With DFT-PBE, we obtain for YVCoCu (Amm2) (on the lattice of YVCoAu) a mean Fermi velocity of 1.934 10⁵ m/s.
With DFT-PBEsol, we obtain for CrNbTiN3 (P3m1) a density of states within about 0.4 eV of the Fermi level of 0.447 states/eV per atom, a spin polarisation near the Fermi level of 1.37 % and a largest spin moment on one atom of 2.199 μB.
Calculations on ordered WSe1.75Te0.25 (Cm) ([010] axis strained uniaxially by +0.8%) with GFN1-xTB (tight binding) yield a calculated smallest direct gap of 1.412 eV.
Calculations on Ba3Si6N4O9 (P3) (-1.5% biaxial strain in the (0001) plane) with SevenNet-l3i5 (machine-learned potential) yield a volume of 14.3 Å³ per atom.
Calculations on trigonal Te (P3121) (+2.25% uniaxial strain along [1-100], other dimensions held) with DFT-PBEsol yield an energy relative to the unstrained cell of 2.372 meV/atom and a uniaxial stress, positive in tension of 1.036 GPa.
Calculations on In3AlP3As (P3m1) (+1.5% uniaxial strain along [0001]) with GLLB-SC yield a mean electron effective mass of 0.09 electron masses.
With DFT-PBE, we obtain for NiPt3Si4 (Pm) a formation energy of -0.63 eV per atom.
In the lab, HfCo (Pm-3m) shows a volume of 15.84 Å³/atom (diffraction). With LAK, we obtain for CsCl-type HfCo (remark: not the ground state) a volume of 16.7 Å³ per atom.